DFT results

| crystal | space group | case | functional | remark | volume [Å³ per atom] | measured |
|---|---|---|---|---|---|---|
| CrC | Fm-3m | +0.8% biaxial strain in the (110) plane | HSE | - | 8.8 | - |
| zircon-type LuPO$_4$ | I4$_1$/amd, No. 141 | uniaxial [001] strain of +3% | GGA-PBEsol | - | 11.5 | unstrained LuPO4 (I41/amd): volume 11.44 Å³/atom (298 K, diffraction) |
| Ca$_2$Au$_2$PSb | P3m1, No. 156 | under 2 GPa | HSEsol+SOC | - | 21.7 | - |
| CaNi$_2$B$_2$ | C2/c, No. 15 | - | MACE-MPA-0 (machine-learned potential) | - | 12.2 | - |
| KSbF6 | R-3 | - | optB88-vdW | - | 14.7 | - |
| SiGeCl$_4$ | Pmn2$_1$, No. 31 | biaxially strained by +2% in the (100) plane | HSE06+D3 | - | 31.6 | - |
| TlInS | Cmcm | - | HISS | - | 28.4 | - |
| HgZnS$_2$ | R3m, No. 160 | - | MS-B86bl | doubtful: the cell isn't fully relaxed | 23.2 | - |
| Pb$_3$ZnS$_2$Se$_2$ | R3m, No. 160 | - | HSE | - | 26.1 | - |
| Ba2AuP | Fm-3m | - | MACE-MPA-0 (machine-learned potential) | - | 31.4 | - |
| Ag$_5$Ge | C2/m, No. 12 | - | r²SCAN+SOC | - | 17.3 | - |
| Na$_2$AgAuF$_4$ | Pm, No. 6 | - | PET-MAD-S 1.6 (machine-learned potential) | - | 13.8 | - |